Calculated properties

Formula; Symmetry; Functional; Result; experiment
monoclinic rubidium molybdate; -; HSE; "calculated least direct gap 6.11 eV; calculated band gap with spin-orbit coupling 6.00 eV"; -
Hf₇Ca₂O₁₆; R3̄; r²SCAN; "density 8.64 g/cm³; energy above competing phases 3 meV/atom; cohesive energy 7.51 eV/atom"; density 8.346 g/cm³ (powder)
Fe4Rh3; C2/m; r²SCAN; formation energy -0.12 eV/atom; -
Hg₂Ca₃; P4/mbm; r²SCAN+rVV10; formation energy -0.51 eV/atom; formation enthalpy -239 kJ/mol (298 K, Knudsen effusion mass spectrometry)
AlZnON; Pmc2₁; G0W0@r²SCAN; calculated band gap by G0W0 4.08 eV; -
Al₃₁BSb₁₆P₁₆(210) surface; C2; r²SCAN; surface energy 0.79 J/m2; -
V₂TiO₄; C2/m; r²SCAN+U; "shear modulus 87 GPa; Young's modulus 220 GPa"; -
Ra3Ta4O12; Im-3m; r²SCAN; "density 9.74 g/cm³; energy above competing phases 65 meV/atom; cohesive energy 6.80 eV/atom; states at Fermi level 0.19 per eV per atom"; -
CdSc₂N; P6₃/mmc; r²SCAN; "largest atomic moment 0.02 μB; magnetisation 0.03 T; size of the spin polarisation at Fermi level 13 %"; -
magnesioferrite (magnesium ferrite); -; r²SCAN; volume 10.8 Å³/atom; volume 10.43 Å³/atom (diffraction)
Zr₆Hf₃N(332) surface; Cmc2₁; r²SCAN; surface energy 2.03 J/m2; -
CaCs₂Cl₄; I4/mmm; r²SCAN+rVV10; magnetic moment 0.00 μB/atom; -